Computed values

[PBE+D3(BJ)] monoclinic MgO4Sn3 [Cm], ε_[001] = +1.2%, uniaxial: lattice parameter b = 4.349 angstrom, cell parameter along the c axis = 11.64 angstrom, density = 5.730 g/cc, nearest-neighbor distance averaged over all atoms = 2.101 angstrom, shortest O nearest-neighbour distance = 1.972 angstrom, longest O–neighbour distance in the first coordination sphere = 2.748 angstrom
[DFT (PBE)] orthorhombic Cd2HgS3 [Imm2], -1.5% (001) biaxial strain: strain energy = 1.635 meV atom⁻¹, half-trace of the in-plane stress tensor (compression negative) = -0.664 GPa
[DFT (PBEsol)] rhombohedral CdS2Se2Zn3 [R3m], ε_biax = +2.4% in the (11-20) plane, all other strains zero: strain energy = 11.77 meV atom⁻¹, half-trace of the in-plane stress tensor (compression negative) = 3.380 GPa
[AM05] tetragonal scandium tantalate (ScTaO4) [P-4m2] (remark: doubtful: it includes the strain energy of another functional's geometry): enthalpy of formation = -3.12 eV per atom
[DFT (PBE)] hexagonal HfN2V [P-6m2]: density of states N(E) averaged over approximately EF ± 0.2 eV = 0.502 states/eV per atom, ⟨vF⟩ = 2.918 10⁵ m/s
[HSE06 hybrid DFT] tetragonal HfO10Zr4 [I4/m]: calculated min. direct gap = 5.272 eV
[MACE-MPA-0 (machine-learned potential)] tetragonal O4SiV [I4_1md] (remark: without LO-TO splitting): highest optical phonon frequency at Γ = 788 cm⁻¹
[DFT (PBEsol)] L12 Ag3Mg [Pm-3m], +1.5% (001) biaxial strain (remark: without LO-TO splitting): highest optical phonon frequency at Γ = 226 cm⁻¹
[HSE06@PBE] WMo3Te8 [Pmm2], +0.8% biaxial strain in the (010) plane: calculated min. direct gap = 1.314 eV
[DFT-LDA] orthorhombic titanium orthosilicate (TiSiO4) [Cmmm]: calculated bandgap = 1.01 eV
[r2SCAN meta-GGA] orthorhombic Hf3O8Zr [Immm]: harmonic mean of the directional hole effective masses = 1.930 m_0
[PW91] rock-salt AlAs [Fm-3m]: density of states N(E) averaged over approximately EF ± 0.2 eV = 0.405 states/eV per atom, ⟨vF⟩ = 7.485 10⁵ m/s
[DFT (PBEsol)] alpha-TeO2 [P41212]: V/N = 14.4 Å3/atom; vs experimental value: volume 14.70 Å³/atom (diffraction)
[DFT (PBEsol)] NaCl-type yttrium monoselenide, pressure: 1 GPa: unit-cell edge length a = 5.671 angstrom, density = 6.115 g/cc, nearest-neighbor distance averaged over all atoms = 2.835 angstrom, shortest Y nearest-neighbour distance = 2.835 angstrom, longest Y–neighbour distance in the first coordination sphere = 2.835 angstrom, volumetric strain = -1.113 %; vs experimental value: YSe (rock-salt, Fm-3m) at ambient pressure: a = 5.71 Å
[DFT (PBEsol)] Hf3Si3N8 [Pm]: V/N = 13.0 Å3/atom
[PBE+D3(BJ)] trigonal SSe3WZr [P3m1], constrained to the WMoSSe3 lattice: density of states N(E) averaged over approximately EF ± 0.2 eV = 0.389 states/eV per atom
[r2SCAN meta-GGA] cubic SSe3Zr4 [Pm-3m]: enthalpy of formation = -1.25 eV per atom
[PET-OMat-S (machine-learned potential)] TaNi3Cu3Ga [Pmmm], -1.6% uniaxial strain along [100]: V/N = 12.5 Å3/atom
[DFT (PBEsol)] Ca3Zn4As4 [Immm]: V/N = 19.9 Å3/atom
[PET-OMat-S (machine-learned potential)] orthorhombic FeNi6Pt [Cmcm], -0.75% (010) biaxial strain: V/N = 11.5 Å3/atom
[DFT (PBE)] orthorhombic GeLaPt2Si [Pmm2], +4.5% (100) biaxial strain: V/N = 20.3 Å3/atom
[non-SCC DFTB (tight binding)] alpha-cristobalite silicon dioxide [P4_32_12]: V/N = 13.5 Å3/atom; vs experimental value: volume 14.27 Å³/atom (diffraction)
[DFT-LDA] rhombohedral dihafnium silicide (Hf2Si) [R-3m]: calculated bandgap = 0.00 eV
[MACE-MPA-0 (machine-learned potential)] rhombohedral CuGaOSe [R3m]: lowest ω_opt(Γ) (< 0 if imaginary) = -58.88 cm⁻¹
[SevenNet-0 (machine-learned potential)] delafossite AgAlO2 [R-3m]: lowest ω_opt(Γ) (< 0 if imaginary) = 88.69 cm⁻¹
[r2SCAN meta-GGA] InGa4P3As2 [R3m] (remark: doubtful: it includes the strain energy of another functional's geometry): enthalpy of formation = -0.45 eV per atom
[DFT-LDA] trigonal AsGa3P2 [P3m1] (remark: without LO-TO splitting): highest optical phonon frequency at Γ = 373 cm⁻¹
[Tersoff (force field)] orthorhombic Ge7Si [Pmm2], ε_biax = +2% in the (100) plane, all other strains zero: strain energy = 10.42 meV atom⁻¹, half-trace of the in-plane stress tensor (compression negative) = 3.588 GPa
[DFT (PBEsol)] trigonal Na6OS5 [P31m]: V/N = 20.8 Å3/atom
[r2SCAN meta-GGA] NaCl-type thorium monosulfide: stiffness matrix element C44 = 12.45 GPa, Poisson's ratio (Hill) = 0.354
[r2SCAN meta-GGA] tetragonal BaO2SeZr [P4/mmm], pressure: 2.5 GPa: V/N = 19.3 Å3/atom
[r²SCAN+D3(BJ)] trigonal Nb2SSe2Te [P3m1], P3m1 configuration, 31% heteroatomic pairs: unit-cell edge length a = 3.481 angstrom, cell parameter along the c axis = 12.92 angstrom, density = 6.168 g/cc, nearest-neighbor distance averaged over all atoms = 2.587 angstrom